{"formula": "Cs4HClBr2", "sg": "P2/m", "xc": "LDA", "enthalpy of formation [eV atom⁻¹]": -1.62}
{"formula": "MgZr3As", "sg": "Pm-3m", "xc": "PBEsol", "wavenumber of the lowest-lying optical phonon at the Brillouin zone centre (negative if imaginary) [cm^-1]": -69.47}
{"formula": "Sc3Ru2Fe", "sg": "P4/mmm", "case": "at 12 GPa", "xc": "SCAN+rVV10", "net magnetic moment μ [Bohr magnetons per atom]": 0.29}
{"formula": "ordered Zn0.25Cd0.375Hg0.375Se0.25Te0.75", "sg": "P1", "xc": "MACE-MPA-0 (machine-learned potential)", "remark": "without LO-TO splitting", "highest optical phonon frequency at Γ [cm^-1]": 161}
{"formula": "Ge4Si5C3", "sg": "P3m1", "case": "-0.8% biaxial strain in the (0001) plane", "xc": "PBEsol", "density of states within about 0.4 eV of the Fermi energy [states/eV per atom]": 0.176, "strain energy E_s [meV/atom]": 1.299, "mean in-plane stress (negative in compression) [GPa]": -1.313}
{"formula": "CdSnP2 chalcopyrite", "case": "+3.6% shear strain between [110] and [001]", "xc": "HSE06", "calculated minimum vertical band gap [eV]": 1.109, "m_h* (harmonic average over directions) [m_e]": 0.187, "strain energy E_s [meV/atom]": 4.574, "tangential stress [GPa]": 1.598, "expt.": "unstrained CdSnP2 (I-42d): band gap 1.2 eV"}
{"formula": "BaGa4O7", "sg": "Pmn21", "xc": "r2SCAN", "enthalpy of formation [eV atom⁻¹]": -2.30}
{"formula": "D022 TiAl3", "xc": "r2SCAN", "c13 [GPa]": 49.88, "c33 [GPa]": 235.7, "c44 [GPa]": 104.1, "isotropic Poisson ratio (VRH)": 0.173, "polycrystalline longitudinal elastic wave velocity v_l [km s⁻¹]": 8.452, "transverse elastic wave velocity in the polycrystal [km s⁻¹]": 5.316, "expt.": "C13 45.5 GPa (tetragonal, single crystal), C33 217.5 GPa (tetragonal, single crystal), C44 92 GPa (tetragonal, single crystal), Poisson's ratio 0.16 (single crystal)"}
{"formula": "CH4", "sg": "I-43m", "case": "at 1.5 GPa", "xc": "HSE06+D3", "remark": "doubtful: the pseudopotential, basis or grid may have caused an error", "crystallographic density D_x [g/cm^3]": 0.699}
{"formula": "ordered In0.8Al0.2P0.8Sb0.2", "sg": "Imm2", "case": "at 4 GPa", "xc": "PBEsol", "m_e* [m_e]": 0.09}
{"formula": "Ni2Cu4Al", "sg": "R3m", "xc": "r2SCAN", "enthalpy of formation [eV atom⁻¹]": -0.03}
{"formula": "AlPb2TaO6", "sg": "Fm-3m", "xc": "r2SCAN", "enthalpy of formation [eV atom⁻¹]": -2.43}
{"formula": "MnTeS2", "sg": "R-3m", "case": "-1% biaxial strain in the (0001) plane", "xc": "r2SCAN", "net magnetic moment μ [Bohr magnetons per atom]": 1.06}
{"formula": "C2H2N6O4", "sg": "P21/c", "xc": "SevenNet-0+D3(BJ) (machine-learned potential)", "remark": "doubtful: it relaxed to a cell whose proportions differ from the given one's by over 8%", "V/N [Å³ per atom]": 11.8, "expt.": "volume 11.47 Å³/atom (293 K, diffraction)"}
{"formula": "CoNiCu", "sg": "I4mm", "xc": "PBEsol", "V/N [Å³ per atom]": 10.7}
{"formula": "Li2CaAg2P2", "sg": "R-3m", "case": "-1.6% biaxial strain in the (10-10) plane", "xc": "PET-MAD-S 1.6 (machine-learned potential)", "strain energy E_s [meV/atom]": 3.225, "mean in-plane stress (negative in compression) [GPa]": -1.857}